Computed values

Within GGA-PBEsol, Co5Ge3 (space group Cmmm) (+2.4% biaxial strain in the (010) plane) is found to have a volume per atom of 11.5 Å^3/atom.
Mo4ZrSTe9 (space group Cm) was studied in r²SCAN+rVV10, where its volume per atom equals 26.0 Å^3/atom.
Within GGA-PBEsol, CeCoGeH (space group P4/nmm) (-0.8% biaxial strain in the (110) plane) is found to have a volume per atom of 13.9 Å^3/atom. When unstrained CeCoGeH (P4/nmm) is measured, the volume is 15.78 Å³/atom (diffraction).
La2Pt5Si2 (space group P4/mmm) was studied in r²SCAN, where its volume per atom equals 18.7 Å^3/atom.
Within r²SCAN, AgCd2GaO4 (space group Aem2) is found to have a volume per atom of 15.0 Å^3/atom.
Within GGA-PBEsol, PdNiInSn (space group P4mm) (-2.4% axial strain in the [001] direction) is found to have a volume per atom of 17.2 Å^3/atom.
W6Si3C2N (space group P2) (+1% isotropic strain within the (001) plane) was studied in GGA-PBEsol, where its volume per atom equals 13.0 Å^3/atom.
CrS (space group P63/mmc) (-1.2% biaxial strain in the (0001) plane) was studied in MACE-MPA-0 (machine-learned potential) (remark: doubtful: it relaxed to a cell whose proportions differ from the given one's by over 8%), where its volume per atom equals 14.0 Å^3/atom. Experiment gives unstrained CrS (P63/mmc) a volume of 14.81 Å³/atom (diffraction).